{"formula": "hexagonal Zn2NiSi", "sg": "P6_3/mmc, #194", "xc": "MACE-MPA-0 (machine-learned potential)", "K0 [GPa]": 132}
{"formula": "orthorhombic Sc2Se2Te", "sg": "Immm, #71", "xc": "HISS", "computed lowest direct band-gap energy E_dir [eV]": 2.488, "reciprocal of the direction-averaged inverse hole effective mass [mₑ]": 0.260}
{"formula": "cubic Hf3TiRh4P4", "sg": "P-43m, #215", "xc": "r2SCAN", "computed energy band gap [eV]": 1.36}
{"formula": "hexagonal Ni2Ge", "sg": "P6_3/mmc, #194", "case": "+1% equibiaxial strain in (11-20), other strain components zero", "xc": "PET-OMat-S (machine-learned potential)", "energy difference ΔE with respect to the unstrained lattice [meV atom⁻¹]": 2.690, "average of the two in-plane principal stresses (tension taken as positive) [GPa]": 3.506}
{"formula": "rhombohedral SrMgTe2", "sg": "R-3m, #166", "xc": "LDA", "electron effective mass m* [mₑ]": 0.28}
{"formula": "CdBeZn2S4", "sg": "P3m1", "xc": "PBEsol", "lowest Γ-point phonon frequency excluding acoustic modes (imaginary reported as negative) [1/cm]": 43.19, "average high-frequency dielectric constant": 5.966, "direction-averaged n(0)": 2.442}
{"formula": "CaZrSi2O7", "sg": "C2", "observed": "volume 12.38 Å³/atom (diffraction)", "xc": "r²SCAN+D3(BJ)", "volume [Å³/atom]": 12.3}
{"formula": "orthorhombic Al5P2As2Sb", "sg": "Imm2, #44", "xc": "PET-OMAD-S (machine-learned potential)", "lowest Γ-point phonon frequency excluding acoustic modes (imaginary reported as negative) [1/cm]": 60.05, "directionally averaged lattice thermal conductivity κL at 300 K [W/m-K]": 23.79, "Tr(κL)/3 at 300 K with zero isotopic mass variance [W/m-K]": 23.94}